Simulation summary

Q: What does SevenNet-l3i5 (machine-learned potential) give for Ni2AuSn (Fm-3m)?
A: The volume is 14.9 Å³/atom.

Task: estimate the r2SCAN meta-GGA result for Au3Cu5Sb8 (P-3m1) (+1% (0001) biaxial strain).
Answer: volume 21.1 Å³/atom

Q: What does MACE-MPA-0 (machine-learned potential) give for Ti2WGe6 (C222) (-3% (001) biaxial strain)?
A: The volume is 15.1 Å³/atom.

Q: What does GFN1-xTB (tight binding) give for Ge4Si3C (Cm) (-1.2% (001) biaxial strain)?
A: The volume is 20.2 Å³/atom.

Q: What does r2SCAN+rVV10 give for HfSn2GeO8 (Pm)?
A: The volume is 12.9 Å³/atom.

Task: estimate the DFT-LDA result for PbGeO2 (Cm) (under an applied pressure of 2 GPa).
Answer: volume 15.4 Å³/atom

Q: What does SCAN give for SnSi3O8 (Cmmm) (uniaxially strained by -1.2% along [100])?
A: The volume is 8.7 Å³/atom.

Task: estimate the PBEsol+U result for 2H-CuAlO2 (P63/mmc).
Answer: volume 9.9 Å³/atom
In experiments on CuAlO2 (P63/mmc), the volume is 9.99 Å³/atom (diffraction).

Task: estimate the SevenNet-l3i5 (machine-learned potential) result for NiSi2 (Fm-3m).
Answer: volume 13.4 Å³/atom
In experiments on NiSi2 (Fm-3m), the volume is 13.17 Å³/atom (diffraction).

Task: estimate the DFT (PBE) result for Cd4SSeTe2 (Pm) (under an applied pressure of 1 GPa).
Answer: volume 31.2 Å³/atom

Task: estimate the DFT-LDA result for Sc2VN3 (P-3m1) (uniaxially strained by +1.2% along [11-20]).
Answer: volume 9.9 Å³/atom

Task: estimate the optB88-vdW result for IrGe (Pnma) (-1% biaxial strain in the (001) plane).
Answer: volume 16.2 Å³/atom
In the lab, unstrained IrGe (Pnma) shows a volume of 15.37 Å³/atom (diffraction).